{"compound": "SnSe", "space_group": "P21/m", "lab value": "SnSe (alpha-SnSe, GeS type, orthorhombic Pnma): bulk modulus 31.1 GPa (synchrotron powder XRD in DAC)", "method": "r²SCAN+rVV10", "slope of E_g versus pressure [meV/GPa]": -132, "computed volume deformation potential of the band gap a_V [eV]": 3.85, "computed slope of the minimum direct gap vs. ln(V/V_0) [eV]": 0.73, "hydrostatic bulk modulus [GPa]": 29.2}
{"compound": "C10H8CuN2O6V2", "space_group": "P-1", "method": "r²SCAN+rVV10", "slope of E_g versus pressure [meV/GPa]": 11.0, "computed volume deformation potential of the band gap a_V [eV]": -0.26, "computed slope of the minimum direct gap vs. ln(V/V_0) [eV]": -0.24, "hydrostatic bulk modulus [GPa]": 24.0}
{"compound": "C6H2O2F4", "space_group": "P21/c", "method": "r²SCAN+rVV10", "slope of E_g versus pressure [meV/GPa]": -23.2, "computed volume deformation potential of the band gap a_V [eV]": 0.35, "computed slope of the minimum direct gap vs. ln(V/V_0) [eV]": 0.01, "hydrostatic bulk modulus [GPa]": 15.3}
{"compound": "C14H12B2O4", "space_group": "P21/c", "method": "r²SCAN+rVV10", "slope of E_g versus pressure [meV/GPa]": -73.9, "computed volume deformation potential of the band gap a_V [eV]": 0.95, "computed slope of the minimum direct gap vs. ln(V/V_0) [eV]": 0.77, "hydrostatic bulk modulus [GPa]": 12.8}
{"compound": "Ag2GaSbS4", "space_group": "Pmn21", "method": "r2SCAN", "slope of E_g versus pressure [meV/GPa]": -49.7, "computed volume deformation potential of the band gap a_V [eV]": 2.21, "computed slope of the minimum direct gap vs. ln(V/V_0) [eV]": 1.30, "hydrostatic bulk modulus [GPa]": 44.5}
{"compound": "Ca3Gd4O9", "space_group": "R3", "method": "r2SCAN", "slope of E_g versus pressure [meV/GPa]": 18.1, "computed volume deformation potential of the band gap a_V [eV]": -2.13, "computed slope of the minimum direct gap vs. ln(V/V_0) [eV]": -2.13, "volume dependence of the magnetic moment, ∂ln m/∂ln V": 0.02, "hydrostatic bulk modulus [GPa]": 118}
{"compound": "NaCrW2O8", "space_group": "P2/c", "method": "r²SCAN+U", "slope of E_g versus pressure [meV/GPa]": -3.4, "computed volume deformation potential of the band gap a_V [eV]": 0.34, "computed slope of the minimum direct gap vs. ln(V/V_0) [eV]": -0.07, "volume dependence of the magnetic moment, ∂ln m/∂ln V": 0.11, "hydrostatic bulk modulus [GPa]": 102}
{"compound": "C16H18CuN4O12", "space_group": "P-1", "method": "r²SCAN+rVV10", "slope of E_g versus pressure [meV/GPa]": -64.3, "computed volume deformation potential of the band gap a_V [eV]": 1.28, "computed slope of the minimum direct gap vs. ln(V/V_0) [eV]": 1.37, "hydrostatic bulk modulus [GPa]": 19.9}
{"compound": "K2AuAsS4", "space_group": "P21/m", "method": "r²SCAN+rVV10", "slope of E_g versus pressure [meV/GPa]": -116, "computed volume deformation potential of the band gap a_V [eV]": 2.37, "computed slope of the minimum direct gap vs. ln(V/V_0) [eV]": 2.37, "hydrostatic bulk modulus [GPa]": 20.4}
{"compound": "Na2ZnSi3O8", "space_group": "P21", "method": "r2SCAN", "slope of E_g versus pressure [meV/GPa]": 62.3, "computed volume deformation potential of the band gap a_V [eV]": -3.13, "computed slope of the minimum direct gap vs. ln(V/V_0) [eV]": -3.13, "hydrostatic bulk modulus [GPa]": 50.2}
{"compound": "TlAg(CO3)2", "space_group": "R-3", "method": "r2SCAN", "slope of E_g versus pressure [meV/GPa]": -17.4, "computed volume deformation potential of the band gap a_V [eV]": 1.22, "hydrostatic bulk modulus [GPa]": 69.8}
{"compound": "CdGaIO6", "space_group": "P-31c", "method": "r2SCAN", "slope of E_g versus pressure [meV/GPa]": 37.8, "computed volume deformation potential of the band gap a_V [eV]": -4.53, "computed slope of the minimum direct gap vs. ln(V/V_0) [eV]": -4.35, "hydrostatic bulk modulus [GPa]": 120}
{"compound": "SnO(SeO3)", "space_group": "Ima2", "method": "r2SCAN", "slope of E_g versus pressure [meV/GPa]": 73.3, "computed volume deformation potential of the band gap a_V [eV]": -4.07, "computed slope of the minimum direct gap vs. ln(V/V_0) [eV]": -3.00, "hydrostatic bulk modulus [GPa]": 55.5}
{"compound": "Ag3Mn(PO4)2", "space_group": "P-1", "method": "r²SCAN+U", "slope of E_g versus pressure [meV/GPa]": 7.9, "computed volume deformation potential of the band gap a_V [eV]": -0.73, "computed slope of the minimum direct gap vs. ln(V/V_0) [eV]": -0.70, "volume dependence of the magnetic moment, ∂ln m/∂ln V": 0.16, "hydrostatic bulk modulus [GPa]": 92.6}
{"compound": "RuO(PO4)", "space_group": "C2/c", "method": "r2SCAN", "slope of E_g versus pressure [meV/GPa]": -25.3, "computed volume deformation potential of the band gap a_V [eV]": 1.49, "computed slope of the minimum direct gap vs. ln(V/V_0) [eV]": 1.49, "volume dependence of the magnetic moment, ∂ln m/∂ln V": -0.03, "hydrostatic bulk modulus [GPa]": 58.8}
{"compound": "Ca2ZnO3", "space_group": "Cmc21", "method": "r2SCAN", "slope of E_g versus pressure [meV/GPa]": 17.5, "computed volume deformation potential of the band gap a_V [eV]": -1.74, "computed slope of the minimum direct gap vs. ln(V/V_0) [eV]": -4.44, "hydrostatic bulk modulus [GPa]": 99.6}